DFT-LDA gives Ni2In-type strontium fluoride (No. 194) (3 GPa) a volume of 12.6 A^3/atom. As measured, SrF2 (Fm-3m) at ambient pressure has a volume of 15.54 Å³/atom (diffraction). PET-OMat-S (machine-learned potential) predicts that the Co-Cu-Ni-Al compound Co4CuNiAl2 (No. 65) has a volume of 11.5 A^3/atom.